Computed values

Within r2SCAN+rVV10, CsCl-type uranium monobismuthide is found to have an elongation of the equilibrium morphology of 1, an equilibrium morphology flatness of 1, a Wulff-averaged surface energy of 0.71 J m⁻², a formation energy at a particle size of 5 nm of -0.086 eV atom⁻¹, an equilibrium morphology sphericity of 0.90 and a contribution of {100} to the surface area of the equilibrium crystal shape (ECS) of 0.0 %.

a 1.15-µm-thick AlGaAsP layer doped at 1 × 10¹⁵ cm⁻³ was studied in VASP (mBJ) (remark: an upper limit), where its decimal logarithm of the current density due to tunnelling at breakdown equals -20 A/cm².

calcium imide (CaNH) in Pnma, orthorhombic was studied in r2SCAN, where its cell volume per atom equals 11 Å^3/atom.

Within r2SCAN+rVV10, KLaPt4 in F-43m, cubic is found to have a magnetization M of 0.0 μ_B/atom.

Within VASP (PBEsol with hybrid band edges), hexagonal 4H-SiC grown at T = 1750 °C (anion share 1) and doped to 10^18.1 cm⁻³ with aluminum and to 10^19.8 cm⁻³ with germanium is found to have a log10 of the hole concentration in cm⁻³ of 16.05, an acceptor level above the valence band maximum of 0.354 eV and a dopant chemical potential relative to saturation of -0.236 eV.

Ca2MgTeO6 in P21/c, monoclinic (pH: 7) was studied in a Pourbaix diagram (r2SCAN, with tabulated energies of ions and oxides), where its Gibbs free energy relative to the stable Pourbaix phases at 1.23 V and pH 7 equals 0.11 eV atom⁻¹, its proportion of atoms other than O and H forming aqueous or gaseous species at 1.23 V and pH 7 equals 100 % and its volume ratio of oxygen-containing solid products to the parent phase at pH 7 and 1.23 V equals 0.0.

RbInBr2 in I41/amd was studied in HSE06, where its calculated band gap E_g equals 3.0 eV.

Nd2AuSi3 in Imm2, orthorhombic was studied in r2SCAN (remark: 4f moments left out), where its magnetization M equals 0.0 μ_B/atom.

Within r2SCAN+rVV10, the (130) facet of CuAuO3 in Cc, monoclinic (remark: may be polar) is found to have a surface formation energy of 1.2 J m⁻².

RbPbBiF6 in I4mm was studied in r2SCAN, where its ρ equals 6.43 g/cm³ and its atomization energy per atom equals 3.90 eV atom⁻¹.

Within r2SCAN+rVV10, the (11-20) facet of wurtsalt ZnZrN2 in P3m1, trigonal (atoms: as cut) is found to have a semilocal ionisation potential IP = E_vac − E_V of 4.69 eV and a CBM depth below vacuum (semi-local functional) of 2.17 eV.

Within our DFT code (PBEsol), Si: silicon with 2 Si added, in charge state +2, structure 96b5cd is found to have an E − E_initial of -0.64 eV.

Ba3Cu6Sn2Sb4 in I4/mmm was studied in r2SCAN, where its ρ equals 7.12 g/cm³, its formation energy with respect to competing phases equals 13 meV per atom, its atomization energy per atom equals 3.58 eV atom⁻¹ and its electronic DOS g(E_F) equals 0.30 per eV per atom.

Tl2InGaF6 in Fm-3m, cubic was studied in HSE06, where its calculated band gap E_g equals 2.9 eV.

Within r2SCAN, the (110) facet of TiNb in Pm-3m, cubic is found to have a surface formation energy of 2.0 J m⁻².

Within r2SCAN, LiMgPd in Cmmm, orthorhombic is found to have a ΔE_f of -0.5 eV atom⁻¹.

Within HSE (33% exact exchange) defect energies in mass action, GaAs-based alloy (GaP fraction: 40%, dopant: Be, doping level: 10^18.5/cm³, growth temp.: 1000 °C, anion share: 0.25) is found to have a log10 of the hole concentration in cm⁻³ of 18.50 and a dopant chemical potential relative to saturation of -0.563 eV.

Tl5GaS4 in P-1 was studied in optB86b-vdW, where its cell volume per atom equals 28 Å^3/atom.

The (001) facet of NaBaAs in P4/nmm, tetragonal was studied in r2SCAN+rVV10, where its ionization energy calculated with the slab's functional equals 2.12 eV and its electron affinity calculated with the slab's functional equals 1.39 eV.

Experiment gives CdGeAs2 (I-42d) a band gap of 0.53 eV (chalcopyrite, 298 K) and a density of 5.613 g/cm³ (chalcopyrite, X-ray). Within HSE06+D3, chalcopyrite cadmium germanium diarsenide is found to have a calculated E_g^dir of 0.71 eV, a ρ of 5.73 g/cm³ and a formation energy with respect to competing phases of -13 meV per atom.

Within r2SCAN, MgPd3 in P63/mmc (remark: the magnetic order is undecided) is found to have a highest magnetic moment on any atom of 0.08 μB, a volume magnetization μ_0M of 0.04 T, a Fermi-level spin polarization magnitude of 3 % and an energy of the lowest non-ferromagnetic order relative to the ferromagnetic state of 0.0 meV per magnetic atom.

Within HSE06, LiNdSe2 in I41/amd, tetragonal (remark: 4f levels left out) is found to have a calculated band gap E_g of 2.2 eV.

Within r2SCAN+rVV10, the (0001) facet of MgAl2Se2S2 in R-3m, rhombohedral is found to have an IP of 6.6 eV.

Ac2HfTe5 in Pnma, orthorhombic was studied in r2SCAN, where its cell volume per atom equals 33 Å^3/atom.

caesium nitrite (CsNO2) in P21/c, monoclinic was studied in HSE06, where its calculated band gap E_g equals 4.2 eV.

the 4H polytype of SiC containing 10^20.6 Ga dopant atoms/cm³ after growth at 2200 °C with anion share 1 was studied in HSE06 defect energies in mass action (remark: in holes, at the solubility limit), where its common logarithm of the doping limit per cubic centimetre equals 17.57.

Within VASP (PBEsol with hybrid band edges), GeO2, doped with 10^15 cm⁻³ Ga, grown at 1000 °C with anion share 1 and 10^0 bar of hydrogen, annealed at 1000 °C (remark: hydrogen from H2 or its compound with the anion, whichever gives it the lower chemical potential) is found to have an acceptor level above the valence band maximum of 0.178 eV.

Within our DFT code (r2SCAN), SnSe, doped with 10^19.9 cm⁻³ Na, grown at 520 °C with anion share 1 is found to have a log10 of the hole concentration in cm⁻³ of 20.14, an acceptor level above the valence band maximum of 0.00104 eV and a dopant chemical potential relative to saturation of -0.161 eV.

beta-zinc molybdenum oxide was studied in r2SCAN+D4, where its magnetization M equals 0.0 μ_B/atom.

Within PBEsol, Co5Ni3Si4 in Pm, monoclinic is found to have a calculated band gap E_g of 0.0 eV.

Pb4Sn2Ta2O13 in Imm2 was studied in r2SCAN+rVV10, where its cell volume per atom equals 14 Å^3/atom.

The (110) facet of ScW2 in Fd-3m, cubic was studied in r2SCAN, where its surface formation energy equals 2.6 J m⁻².